1. α-GeSe [#62], -1.5% isotropic strain within the (001) plane: r²SCAN+rVV10 mean atomic volume 23.4 Å³/atom; vs lab value: unstrained GeSe (Pnma): volume = 22.91 Å³/atom (diffraction)
2. Sc₂ZnIn [#123]: PBEsol elastic stiffness c13 68.04 GPa, elastic stiffness c33 100.1 GPa, elastic stiffness c44 73.85 GPa, ν (Hill average) 0.274, polycrystalline longitudinal sound velocity 4.876 km/s, transverse sound velocity vt of the polycrystalline aggregate 2.720 km/s
3. ordered Cs₀.₅Rb₀.₅I₀.₇₅Br₀.₂₅ [#8]: HSE06 calculated band gap 4.57 eV
4. Au5InP [P4/mmm]: HSE06 calculated band gap 0.00 eV
5. epsilon-FeSi-type NiSi: PET-OMAD-S (machine-learned potential) mean atomic volume 11.2 Å³/atom; vs lab value: NiSi (Pnma): volume = 12.10 Å³/atom (diffraction)
6. RhClIBr [C2]: SCAN+rVV10 ΔE_mix vs. C2/m RhClI₂ and C2/m RhClBr₂ 6.319 meV per atom
7. Zr2MoPd [P4/mmm], on the lattice of Ti2MoPd: PBEsol electronic density of states near the Fermi level (within about 0.2 eV) 0.515 states/eV per atom, Fermi-surface average of vF 3.550 10⁵ m/s
8. MgCuN [P42/mmc]: r²SCAN calculated density 4.598 g/cm^3, average nearest-neighbor distance ⟨dNN⟩ 1.957 Å, unit-cell parameter a 3.576 Å, c 5.754 Å, mean Mg-site bond distance (CN = 4) 2.295 Å
9. ordered ZnS₀.₅Se₀.₂₅Te₀.₂₅ [#6], uniaxially strained by +1.6% along [100], zero transverse strain: HSE06 calculated direct band gap 1.865 eV
10. RbNa₂CuO₂ [#139]: GAM (remark: doubtful: it relaxed to a cell whose proportions differ from the given one's by over 8%) mean atomic volume 18.4 Å³/atom
11. Pb6HgS6Se [R3m]: r²SCAN+rVV10 electron effective mass m* 0.93 m_0
12. BaPbWO₆ [#149]: AM05 electron effective mass m* 0.46 m_0
13. Lu₂In [#194]: PBEsol mean atomic volume 25.1 Å³/atom
14. Hf₃S₂Se₃Te [#156], -1.6% isotropic strain within the (0001) plane: LDA electronic density of states near the Fermi level (within about 0.2 eV) 0.187 states/eV per atom, energy difference ΔE with respect to the unstrained lattice 5.310 meV per atom, direction-averaged in-plane stress σip (positive for tension) -2.518 GPa
15. AlInSi₂O₇ [#5]: r²SCAN calculated density 4.384 g/cm^3, average nearest-neighbor distance ⟨dNN⟩ 1.692 Å, unit-cell parameter a 6.403 Å, unit-cell parameter b 8.175 Å, c 4.598 Å, conventional unit-cell parameter β 102.7 deg
16. ilmenite CdSnO₃ [#148]: WC (remark: doubtful: it includes the strain energy of another functional's geometry) ΔEf -1.59 eV/atom